[rev-vdW-DF2] Bi2GeS7Sb2 (P-3m1, trigonal): ΔHf = -0.4 eV per atom
[PET-OMat-S (machine-learned potential)] B2 RuSc (Pm-3m, cubic): B0 = 137 GPa
[GGA-PBEsol] Co2Cu2Ni (Imm2, orthorhombic), biaxial ε∥ = +0.5%, (010) plane: electronic DOS in a window of about ±0.2 eV centered on the Fermi energy = 1.083 states/eV per atom, spin polarization near EF = -69.09 %, largest on-site spin moment = 1.624 μB, elastic strain energy = 0.351 meV atom⁻¹, average of the two in-plane principal stresses (tension taken as positive) = 1.113 GPa
[PW91] MnZn (Pm-3m, cubic), fixed AgZn cell: net magnetic moment μ = 1.8 μB per atom
[GGA-PBE] CaIPPb (Pmm2, orthorhombic): crystal density = 4.008 g cm⁻³, mean NN distance = 2.826 angstrom, lattice parameter along the a axis = 4.262 angstrom, b lattice parameter = 4.735 angstrom, c = 8.318 angstrom, ⟨d⟩ from the Ca site to its 4 NNs = 2.926 angstrom
[HSE06@PBE] Cd3S4Zn (P3m1, trigonal): computed minimum direct band gap = 2.357 eV
[r²SCAN] Cu2Mg (P6/mmm, hexagonal), fixed LaCu2 cell: electronic DOS in a window of about ±0.2 eV centered on the Fermi energy = 0.351 states/eV per atom, mean Fermi speed = 9.938 10⁵ m/s
[r²SCAN+rVV10] GeSi3W2 (Pm, monoclinic), ε_[001] = +3%, uniaxial: computed energy gap = 0.0 eV
[Stillinger-Weber (force field)] Cd4SSe2Te (Cm, monoclinic), ε_[010] = -3%, uniaxial: volume per atom = 28 Å3/atom
[PBE+U] F6InMnRb (Imma, orthorhombic): volume per atom = 19 Å3/atom
[HSE06@PBE] S3SbTl3 (R3m, rhombohedral), ε_[11-20] = +1.5%, uniaxial: computed minimum direct band gap = 1.771 eV
[HSE06@PBE] indium(III) sulfide (R-3m, rhombohedral), ε_[1-100] = -1%, uniaxial: computed energy gap = 1.2 eV; vs experiment: unstrained In2S3 (beta, tetragonal, I41/amd): band gap = 2.0 eV (single crystal, optical absorption)
[DFT-LDA] TiAs (Fm-3m) (remark: doubtful: it includes the strain energy of another functional's geometry): ΔHf = -0.9 eV per atom; vs experiment: TiAs (P63/mmc): formation enthalpy = -35.8 kcal/mol (298 K)
[PET-OMat-S (machine-learned potential)] CdHgSe2 (P-4m2, tetragonal): volume per atom = 30 Å3/atom
[GGA-PBEsol] Ge2HfN4 (Pm), +4.5% biaxial strain in the (010) plane, other dimensions held (remark: doubtful): hole effective mass (harmonic mean over directions) = 1.573 m0, elastic strain energy = 56.97 meV atom⁻¹
[GGA-PBE] strontium iodide (Fm-3m, cubic): average electron effective mass = 0.54 m0
[GW (G0W0@PBE)] AlAs3In2 (P3m1, trigonal): computed energy gap = 0.7 eV
[r²SCAN] H2MoO6Si (R-3, rhombohedral): average electron effective mass = 1.28 m0
[DFT-LDA] bismuth telluride, nanosheet: EA = 4.6 eV
[PET-OMat-S (machine-learned potential)] Pb5S2Se3 (R-3m, rhombohedral), ε_[11-20] = +1.5%, uniaxial: volume per atom = 29 Å3/atom
[PBE+D3(BJ)] 1T-tin diselenide: B0 = 34 GPa
[PET-OMAD-S (machine-learned potential)] N5Nb4Ta (R-3m, rhombohedral): ΔHf = -1.2 eV per atom
[PBE+D3(BJ)] GeO8SiZr2 (Pmm2, orthorhombic), under 2 GPa pressure: lattice parameter along the a axis = 3.221 angstrom, b lattice parameter = 3.545 angstrom, c = 10.92 angstrom, crystal density = 5.476 g cm⁻³, mean NN distance = 1.912 angstrom, shortest Zr–neighbor distance in the first coordination shell = 1.959 angstrom
[PBE+U] pyrochlore Co2O7Sb2: lattice parameter along the a axis = 10.16 angstrom
[RPBE] MoS2Se2Ta (P-6m2, hexagonal), biaxial ε∥ = -3%, (0001) plane: electronic DOS in a window of about ±0.2 eV centered on the Fermi energy = 0.581 states/eV per atom
[PET-OMat-S+D3(BJ) (machine-learned potential)] Mg2N4SiSn (I-4, tetragonal), biaxial ε∥ = +4.5%, (001) plane: elastic strain energy = 17.62 meV atom⁻¹, average of the two in-plane principal stresses (tension taken as positive) = 5.149 GPa
[PET-OMat-S (machine-learned potential)] Cu2CdSnO4 (P-3m1): volume per atom = 15 Å3/atom
[GGA-PBE] AlCuI4, nanosheet, isotropic in-plane strain of -0.5%: min. optical phonon freq. at Γ (imag. as negative) = -30.78 1/cm
[GW (G0W0@PBEsol)] Al2InN4Sc (P2/m, monoclinic), ε_[001] = +0.8%, uniaxial: computed energy gap = 3.0 eV
[GGA-PBE] Al10MoW (P312, trigonal), under 12 GPa pressure: volume per atom = 14 Å3/atom
[DFT-LDA] CsF2Rb (P4/mmm, tetragonal) (remark: doubtful): hole effective mass (harmonic mean over directions) = 1.843 m0
[MACE-MPA-0 (machine-learned potential)] CrTe2Zn (Pmmm, orthorhombic) (remark: not the ground state): B0 = 56 GPa